Computed values

Task: estimate the r²SCAN result for the Ir3Ge7-type molybdenum antimonide(111) surface.
Answer: WF 4.5 eV

Task: estimate the r²SCAN result for SmNiBi2 [#11] (remark: 4f levels left out).
Answer: calculated band gap 0.0 eV

Task: estimate the r²SCAN+rVV10 result for NaSbCl2F4 [#2].
Answer: net magnetic moment μ 0.0 Bohr magnetons per atom

Q: What does r²SCAN+rVV10 give for Ga2SeS2 [#44]?
A: The net magnetic moment μ is 0.0 Bohr magnetons per atom.

Q: What does r²SCAN+D4 give for the germanium selenide(0001) surface [#166]?
A: The ionization potential is 4.6 eV.
When GeSe (orthorhombic (GeS-type, Pnma)) is measured, the ionisation energy is 5.47 eV (photoemission).

Q: What does r²SCAN give for Ba(BrO3)2 [C2/c]?
A: The calculated E_g (direct) is 4.88 eV.

Q: What does the study of doping limits (r²SCAN, against HSE06's band edges) give for rock-salt calcium selenide [#225]?
A: The p-type dopability limit above the valence band edge is -0.58 eV and the n-type doping limit below the CBM is -1.22 eV.

Task: estimate the GGA-PBE result for YScNi2 [#225].
Answer: net magnetic moment μ 0.0 Bohr magnetons per atom